Calculated properties

Within r2SCAN, ordered Mg$_{0.5}$Cd$_{0.25}$Zn$_{0.25}$Se [P3m1] (remark: doubtful: it includes the strain energy of another functional's geometry) is found to have a ΔE$_{f}$ of -1.12 eV/atom.

A nanosheet of SnTaS$_{3}$Se (both in-plane lattice constants changed by +2%) was studied in PW91, where its density of states N(E) averaged over approximately E$_{F}$ ± 0.2 eV equals 0.337 states/eV per atom, its E(ε) − E(0) equals 6.612 meV atom⁻¹ and its average in-plane stress (tensile positive) equals 1.369 N/m.

Within r2SCAN, AlW$_{4}$N$_{5}$ [I4/m] (at 3 gigapascals) (remark: doubtful) is found to have a density of states N(E) averaged over approximately E$_{F}$ ± 0.2 eV of 0.173 states/eV per atom.

Within PET-OMat-S (machine-learned potential), AlCdAuSc [F-43m] is found to have a ΔE$_{f}$ of -0.39 eV/atom.

hexagonal yttrium monoaluminate [P6$_{3}$/mmc] was studied in MACE-MPA-0 (machine-learned potential), where its ΔE$_{f}$ equals -3.38 eV/atom. As measured, YAlO3 (perovskite, Pnma) has a formation enthalpy of -1813.4 kJ/mol (298 K).

Within PBEsol, AlC [P6$_{3}$/mmc] is found to have a lowest zone-centre optic mode frequency (negative when imaginary) of 149.7 cm-1.

Al3P2As [Imm2] (on the lattice of Ga3P2As) was studied in PBE, where its calculated E$_{g}$ (direct) equals 1.713 eV.

Within r2SCAN, Ni$_{2}$Lu$_{2}$O$_{5}$ [Pbam] is found to have a total magnetic moment per atom of 0.00 Bohr magnetons per atom.

Within PBE, RbMnTe2 [I-4m2] (+1% biaxial strain in the (100) plane) is found to have an atomic volume of 35.7 Å³/atom.

Within revTPSS, Fe$_{2}$Mn [P-3m1] is found to have a total magnetic moment per atom of 1.78 Bohr magnetons per atom.

NiPtAg2Cu4 [P4/mmm] (+2.4% biaxial strain in the (001) plane) was studied in PET-OMAD-S (machine-learned potential), where its E(ε) − E(0) equals 4.890 meV atom⁻¹ and its mean in-plane stress (negative in compression) equals 2.739 GPa.

AlGa$_{5}$N$_{6}$ [P3m1] was studied in PBE, where its calculated E$_{g}$ equals 2.18 eV.

Within PBEsol, CoCrB$_{2}$ [Pmn2$_{1}$] is found to have a density of states N(E) averaged over approximately E$_{F}$ ± 0.2 eV of 0.860 states/eV per atom.

cubic barium metatitanate [Pm-3m] (optimized from Pm-3m input geometry) was studied in r2SCAN, where its atomic volume equals 12.7 Å³/atom. When it is measured, the volume is 12.86 Å³/atom (diffraction).

Within rev-vdW-DF2, ordered Sn$_{0.5}$Ge$_{0.5}$O [Cmc2$_{1}$] is found to have a ΔE$_{f}$ of -1.26 eV/atom.

Within MEAM (force field), h-Al$_{2}$Ti (+2.4% axial strain in the [100] direction) is found to have an E(ε) − E(0) of 3.431 meV atom⁻¹ and a uniaxial stress σ (positive in tension) of 2.804 GPa.

Within LDA, In [P63/mmc] (started as P63/mmc) is found to have an atomic volume of 24.7 Å³/atom. Experimentally, In (I4/mmm) has a volume of 25.49 Å³/atom (diffraction).

antiperovskite GaFe$_{3}$N [Pm-3m] (AFM, alternating (111) planes) was studied in revPBE, where its highest spin magnetic moment among all atomic sites equals 1.748 μ_B.

Within WC, ordered ZnGeAs$_{0.5}$P$_{1.5}$ [C2] (at 6 gigapascals) is found to have a calculated E$_{g}$ (direct) of 1.064 eV.

Within GFN1-xTB (tight binding), ordered Si$_{0.5}$Ge$_{0.5}$ [P-6m2] is found to have a bulk modulus B of 76 GPa.

Cr$_{2}$OTeI$_{2}$ [Pmm2] was studied in r2SCAN+rVV10, where its total magnetic moment per atom equals 1.03 Bohr magnetons per atom.

Ti$_{2}$ZrPb$_{3}$O$_{9}$ [Pm] (-0.5% axial strain in the [010] direction) was studied in PBEsol, where its maximum distance from Zr to its first-shell neighbors equals 2.106 Å and its average strain perpendicular to the loading direction equals 0.295 %.

Within PBE, a nanosheet of VTiP$_{2}$S$_{6}$ (remark: doubtful) is found to have a density of states N(E) averaged over approximately E$_{F}$ ± 0.2 eV of 0.294 states/eV per atom, a spin polarization near E$_{F}$ of -99.81 % and a highest spin magnetic moment among all atomic sites of 1.761 μ_B.

Within PBE, Co$_{4}$CuPd [P4/mmm] is found to have an atomic volume of 15.0 Å³/atom.

Within PBEsol, dicobalt silicide [P6$_{3}$/mmc] (at 16 gigapascals) is found to have an atomic volume of 9.7 Å³/atom. In experiments on Co2Si (Pnma) at ambient pressure, the volume is 10.89 Å³/atom (diffraction).

V$_{2}$ScYO$_{6}$ [P-3m1] (NM calculation) was studied in r2SCAN, where its density of states N(E) averaged over approximately E$_{F}$ ± 0.2 eV equals 0.930 states/eV per atom.

Within r2SCAN, thiospinel nickel cobalt sulphide is found to have a ΔE$_{f}$ of -0.56 eV/atom.

Within PET-OMAD-S+D3(BJ) (machine-learned potential), ScMgKN$_{2}$ [P-4m2] (+1.6% axial strain in the [001] direction) is found to have a lowest zone-centre optic mode frequency (negative when imaginary) of 49.60 cm-1.

Ni3Sn2Bi2 [C2/m] (+1.5% biaxial strain in the (001) plane) was studied in r2SCAN, where its density of states N(E) averaged over approximately E$_{F}$ ± 0.2 eV equals 0.443 states/eV per atom, its E(ε) − E(0) equals 3.562 meV atom⁻¹ and its mean in-plane stress (negative in compression) equals 1.967 GPa.

Within PBE, Zn$_{3}$Mn$_{2}$Li$_{3}$ [P4mm] is found to have a density of states N(E) averaged over approximately E$_{F}$ ± 0.2 eV of 0.627 states/eV per atom, a spin polarization near E$_{F}$ of -42.21 % and a highest spin magnetic moment among all atomic sites of 3.699 μ_B.

TiTa [Cmmm] was studied in PBE, where its volumetric mass density equals 10.75 g/cc, its average nearest-neighbor distance ⟨d$_{NN}$⟩ equals 2.841 Å, its lattice parameter along the a axis equals 3.277 Å, its unit-cell parameter b equals 4.643 Å, its lattice parameter c equals 4.646 Å and its closest interatomic contact involving titanium equals 2.841 Å.

Within PBEsol, WTi [Cmmm] ((001)-plane biaxial strain: +2%) is found to have a lattice parameter along the a axis of 3.204 Å, a unit-cell parameter b of 4.609 Å, a lattice parameter c of 4.305 Å, a volumetric mass density of 12.10 g/cc, an average nearest-neighbor distance ⟨d$_{NN}$⟩ of 2.683 Å and a shortest bond length from Ti to its first coordination sphere of 2.683 Å.